First-principles data

C5Si3Ta2 (P3m1), ε_[0001] = -2.25%, uniaxial by MS-B86bl -> DOS near E_F (about ±0.2 eV) 0.275 states/eV per atom, strain energy E_s 6.735 meV per atom, stress along the uniaxial loading direction (positive for tension) -8.021 GPa
AuZn2Al6 (P-62m) by HSE06 -> mean atomic volume 17 Å³/atom
Al4NiPdRu4 (Amm2), ε_[001] = -0.5%, uniaxial by LDA -> DOS near E_F (about ±0.2 eV) 1.090 states/eV per atom
PdSe2 (P21/c), +2% biaxial strain in the (001) plane by rVV10 -> calculated energy gap 0.0 eV [experimental value: unstrained PdSe2 (Pbca): band gap = 0.4 eV (thermal gap)]
C6Nb2Si3Ta (P3m1), in the TaTi2Si3C6 lattice by PBEsol -> DOS near E_F (about ±0.4 eV) 0.298 states/eV per atom
Ge2Zr (Cmcm) by HSE06 -> mean atomic volume 18 Å³/atom [experimental value: volume = 17.78 Å³/atom (diffraction)]
AlCuIrTi (F-43m) by MACE-MPA-0 (machine-learned potential) -> G_Hill 37.94 GPa, E_VRH 106.8 GPa, elastic constant C11 198.4 GPa, elastic constant C12 188.1 GPa, elastic constant C44 103.1 GPa, Voigt-Reuss-Hill Poisson ratio ν_VRH 0.407
Ge2Hf (Cmcm), ε_[001] = +2%, uniaxial by rev-vdW-DF2 -> mean atomic volume 19 Å³/atom [experimental value: unstrained Ge2Hf (Cmcm): volume = 18.03 Å³/atom (diffraction)]
CNbSnTi (P-6m2) by PET-OMat-S (machine-learned potential) (remark: without LO-TO splitting) -> highest-frequency Γ mode without LO–TO splitting 618 cm⁻¹
K2O3Ti (Imm2) by PBEsol -> shear sound speed (polycrystalline) 3.060 km s⁻¹, θ_D from the mean sound velocity 409.0 K
Li2CuVS3Se (Cm) by PBEsol -> ⟨ε_∞⟩ 4.474, orientationally averaged refractive index in the long-wavelength limit 2.115
IrPtZnZr (I-4m2) by PET-OMat-S (machine-learned potential) (remark: without LO-TO splitting) -> highest-frequency Γ mode without LO–TO splitting 218 cm⁻¹
AuHfTa (P4/nmm) by PBEsol -> formation energy from the elements -0.3 eV/atom
TaCo2Ga (Fm-3m) by PBEsol+SOC -> magnetic moment per atom 0.5 μ_B/atom
HoCo3B2 (P6/mmm), +3% uniaxial strain along [11-20], other dimensions held by PBEsol+DMFT -> largest local d moment surviving at long times in the paramagnet 0.160 μ_B, largest instantaneous d-shell moment m_inst 1.425 μ_B, quasiparticle mass enhancement 1.336
ordered Cs0.25K0.25Rb0.5LiTe (I4mm) by PBEsol -> ε_s 9